DFT results

[SOGGA] ZnInGaTe₄ [I-4]: volume = 30 Å^3/atom
[r²SCAN] CuIrNi2Al4 [Pmm2]: volume = 13 Å^3/atom
[vdW-DF-cx] CaInI3 [Cmcm]: volume = 38 Å^3/atom
[HISS] HfZr₂Zn₃ [P4/mmm]: volume = 18 Å^3/atom
[PBEsol] Ba₂Pd₂Ag [C2/m]: volume = 26 Å^3/atom
[PET-MAD-S 1.6 (machine-learned potential)] Cu3Au-type Pt₃Pb: volume = 17 Å^3/atom; vs measured: volume 16.71 Å³/atom (diffraction)
[r²SCAN] SrZrO₃ [Pnma], +2% isotropic strain within the (001) plane: volume = 14 Å^3/atom; vs measured: unstrained SrZrO3 (Pnma): volume 13.79 Å³/atom (diffraction)
[HSE06] ordered NaBa₀.₂₅Sr₀.₇₅As [P-43m]: volume = 32 Å^3/atom
[r²SCAN+D3(BJ)] AuS₂I [C222₁]: volume = 29 Å^3/atom
[r²SCAN+rVV10] ordered Cd₀.₂₅Zn₀.₇₅Se₀.₂₅Te₀.₇₅ [Pmm2]: volume = 28 Å^3/atom
[SCAN] ordered ScTe₀.₅Se₀.₅ [P6₃/mmc]: volume = 22 Å^3/atom
[PBEsol] SrTiO3 [P21/m], -3% uniaxial strain along [001]: volume = 16 Å^3/atom; vs measured: unstrained SrTiO3 (Pm-3m): volume 11.91 Å³/atom (diffraction)
[HSE06] RhB [I4/mmm]: volume = 12 Å^3/atom
[r²SCAN] Ti₂Pd₃ [C2/m]: volume = 15 Å^3/atom; vs measured: Ti2Pd3 (Cmcm): volume 15.33 Å³/atom (diffraction)
[r²SCAN] Mg₂PdH₄ [I4/mmm]: volume = 9 Å^3/atom
[PBEsol] Hf2OSe [R3m]: volume = 15 Å^3/atom
[PBEsol] NiPtTe10 [C2/m]: volume = 28 Å^3/atom
[vdW-DF-cx] ZrHf2W [P4/mmm]: volume = 20 Å^3/atom
[PBEsol] Bi2O2S [Pnnm]: volume = 17 Å^3/atom
[vdW-DF2] MnP-type PtGe [Pnma], -0.75% biaxial strain in the (100) plane: volume = 19 Å^3/atom; vs measured: unstrained PtGe (Pnma): volume 16.14 Å³/atom (diffraction)
[PET-OMAD-S (machine-learned potential)] InAl₂BN₄ [P-42m], +2.4% strain applied along the [001] axis: volume = 10 Å^3/atom
[r²SCAN] ZrPtSn [P-62m]: volume = 20 Å^3/atom
[PBEsol] RbO₃Cl [P2₁/m]: volume = 19 Å^3/atom; vs measured: RbO3Cl (R3m): volume 17.51 Å³/atom (diffraction)
[r²SCAN+rVV10] WNb [Fd-3m]: volume = 17 Å^3/atom